Calculated properties

Crystal; Space group; Case; measured; Method; Result
CdHg4Se2Te3; #160; -; -; GAM; formation enthalpy -0.13 eV atom⁻¹
Mg2SiGeP2As2; C2; C2 order with 50% unlike pairs; -; PET-OMat-S+D3(BJ) (machine-learned potential); average volume per atom 22.4 Å³/atom
Na2La2NCl5; I4/mmm; -; -; r2SCAN+D3(BJ); formation enthalpy -1.99 eV atom⁻¹
AlInS3; #194; +2% (10-10) biaxial strain; -; WC; calculated smallest valence-to-conduction band gap at the same k-point 1.015 eV
Ga5RhU; #123; uniaxial strain ε = +0.8% along [100]; unstrained Ga5RhU (HoGa5Co type, P4/mmm): a = 4.299, c = 6.8 Å; r2SCAN; "lattice parameter c 6.701 Å; mass per unit volume 9.230 g/cm3; mean nearest-neighbour (NN) spacing 2.650 Å; shortest U–X distance (X in the first shell) 2.934 Å; maximum first-shell U–neighbour separation r_max 3.350 Å; mean strain normal to the load axis -0.160 %"
D019 MoCo3; P63/mmc; -; -; LDA; total magnetic moment per atom 0.07 μ_B/atom
LiEuTeF; #129; -; -; r2SCAN; minimum optical phonon frequency ω_min at the Γ point (imaginary modes negative) 71.70 cm^-1
HgSn4SeTe4; #107; +1.5% shear, axes [110] and [001]; -; r2SCAN; calculated band gap E_g 0.00 eV
YSeCl; Pmmn; -; -; HSE06+D3; calculated band gap E_g 3.27 eV
ZrS2; #186; -; ZrS2 (P-3m1): bulk modulus 32.7 GPa (powder, synchrotron XRD without pressure medium); LDA; bulk modulus 45 GPa
quaternary Heusler CoFeCrGe; #216; -; saturation moment per atom 0.75 μB (polycrystal, 5 K, M(H) in a PPMS); TM; total magnetic moment per atom 0.75 μ_B/atom
CsIBr6; R-3; -; -; PET-MAD-S 1.6 (machine-learned potential); average volume per atom 36.9 Å³/atom